ZrInAl (I41/amd) by rev-vdW-DF2 → atomic volume 20 Å³ per atom
Sr2MnSi2O7 melilite by r²SCAN+U → atomic volume 14 Å³ per atom; vs expt.: volume = 14.21 Å³/atom (293 K, diffraction)
Ho2Sc3Se6 (C2/m) by r²SCAN+rVV10 → atomic volume 23 Å³ per atom
Li4SrGa (Pmma) by r2SCAN meta-GGA → atomic volume 24 Å³ per atom
KMn(CO3)2 (P-1) by r²SCAN+U → atomic volume 12 Å³ per atom
TaTe4I (P-1) by rev-vdW-DF2 → atomic volume 32 Å³ per atom
defect chalcopyrite mercury gallium telluride (I-4) by r2SCAN meta-GGA → atomic volume 33 Å³ per atom
magnesium selenate (P2/c), no spin by r²SCAN+rVV10 → atomic volume 10 Å³ per atom
Ca2ZnN2 (I4/mmm) by HSE06 hybrid DFT → atomic volume 16 Å³ per atom; vs expt.: volume = 16.26 Å³/atom (diffraction)
Ca11Al14O32 (C2) by HSE06 hybrid DFT → atomic volume 15 Å³ per atom
Cs3AlO3 (P21/c) by r²SCAN0 → atomic volume 23 Å³ per atom
RhCu2Ga7 (P4/mnc) by r2SCAN meta-GGA → atomic volume 15 Å³ per atom
BaRu2Ge2 (Fddd) by r2SCAN meta-GGA → atomic volume 22 Å³ per atom
Sc5Al3 (C2/m) by r2SCAN meta-GGA → atomic volume 22 Å³ per atom
Sc2Ni12P7 (P-6) by r2SCAN meta-GGA → atomic volume 12 Å³ per atom; vs expt.: volume = 12.20 Å³/atom (295 K, diffraction)
InSb2Te4 (R-3m) by r²SCAN+rVV10 → atomic volume 32 Å³ per atom
MgBe2N2 (P-3m1) by r²SCANh → atomic volume 8 Å³ per atom; vs expt.: volume = 7.70 Å³/atom (diffraction)
Gd3Ni6Si2 (Im-3m) by r2SCAN meta-GGA → atomic volume 15 Å³ per atom
Ca2Mn3O8 (C2/m) by r²SCAN+U → atomic volume 12 Å³ per atom; vs expt.: volume = 11.53 Å³/atom (diffraction)
BeAl2S4 (I-42m) by r2SCAN meta-GGA → atomic volume 19 Å³ per atom
aluminium orthophosphate (I-4) by r²SCAN+rVV10 → atomic volume 15 Å³ per atom; vs expt.: volume = 12.94 Å³/atom (diffraction)
Mg3Al2Se6 (R-3m) by r²SCAN+rVV10 → atomic volume 23 Å³ per atom
PdSeO4 (C2/c) by r2SCAN meta-GGA → atomic volume 15 Å³ per atom
Y3Ir (Pnma) by r2SCAN meta-GGA → atomic volume 27 Å³ per atom
Ni4(PO4)3 (P21/c) by r²SCAN+U → atomic volume 11 Å³ per atom
Sc3As2S (P-3m1) by r2SCAN meta-GGA → atomic volume 20 Å³ per atom
Sr3MoO6 (P21/c) by HSE06 hybrid DFT → atomic volume 15 Å³ per atom
ZnTi6N4 (Cmcm) by r2SCAN meta-GGA → atomic volume 11 Å³ per atom
Ba6Rh2Ag (P-31m) by r²SCAN+rVV10 → atomic volume 43 Å³ per atom
Y3CoO6 (Cmc21) by r2SCAN meta-GGA → atomic volume 13 Å³ per atom
ordered Cd0.2Zn0.8O (P3m1) by r2SCAN meta-GGA → atomic volume 13 Å³ per atom
Sc4C3 (I-43d) by r2SCAN meta-GGA → atomic volume 13 Å³ per atom